r2SCAN+U gives MgCoCr4O8 (space group F-43m) an energy above the ground-state hull of 1 meV per atom and a density of 4.79 g/cm^3. r2SCAN+rVV10 predicts that C18H32Cl2N2O4 (space group P-1) has a hole effective mass along a direction 3° from [10−1] of 42 m0. r²SCAN gives Ca2BiNbO6 (space group #36) a modulus of rigidity (G) of 27.2 GPa, an elastic modulus (E) of 71.2 GPa, a Poisson ratio (ν) of 0.31, a density of 5.15 g/cm^3, a bulk modulus under hydrostatic loading of 56.2 GPa and a Ranganathan–Ostoja-Starzewski anisotropy index of 2.4. r2SCAN+rVV10 predicts that C12H12Ho2N2O16 (space group #2) has a volume of 9.7 A^3/atom. Measurements on it find a volume of 10.04 Å³/atom (298 K, diffraction).